[HSE06] Ta2SnSe4 (No. 8), neutral vacancy on the Se sublattice (VSe) (3-fold site), 35-atom cell, μi = μi(pure element) (remark: doubtful: it includes the strain energy of another functional's geometry): formation energy = 2.33 eV
[optB88-vdW] SnPtO4 (No. 65) (remark: doubtful: it includes the strain energy of another functional's geometry): ΔHf = -1.15 eV per atom
[PET-MAD-S 1.6+D3(BJ) (machine-learned potential)] Ca2CdSb2 (Cmc21): atomic volume = 28.8 Å^3/atom; vs experiment: Ca2CdSb2 (Pnma): volume = 29.25 Å³/atom (120 K, diffraction)
[r2SCAN+D3(BJ)-ATM] CaRh6As4 (P-6m2), neutral H interstitial, 33-atom cell: average DOS within approximately ±0.4 eV of the Fermi level = 0.433 states/eV per atom
[r2SCAN+rVV10] Mo2Sb3 (No. 12), Bi-for-Sb substitution (BiSb) (site 3 of 3), 1 out of 18 (remark: doubtful: it includes the strain energy of another functional's geometry): substitution energy = 0.69 eV
[r2SCAN] Hf2SeTe3 (No. 6) (remark: doubtful: it includes the strain energy of another functional's geometry): ΔHf = -1.12 eV per atom
[vdW-DF-C09] ZrCoNiSn (No. 216): average DOS within approximately ±0.4 eV of the Fermi level = 0.927 states/eV per atom
[r2SCAN] In2Ga2AsSb3 (Pm), neutral As interstitial, 32-atom cell: M_tot per cell = 1 μB, maximum site-projected spin moment = 0.178 μB
[EV93] Sr2CaMg3, (110) film, about 9 Å thick (on the ordered crystal's own axes), with Y for the outermost Ca: average DOS within approximately ±0.2 eV of the Fermi level = 1.221 states/eV per atom
[HSE06] Pd9PtAl4 (No. 1), middle pair: average DOS within approximately ±0.4 eV of the Fermi level = 0.263 states/eV per atom
[PBEsol+DMFT] TiNiAl2(110) slab (No. 123), film thickness 4.0 Å: calculated band gap = 0.00 eV
[PET-OMat-S (machine-learned potential)] CuNiIrS4 (No. 74), Co-for-Ni substitution (CoNi), 1 out of 4: substitution energy = -0.25 eV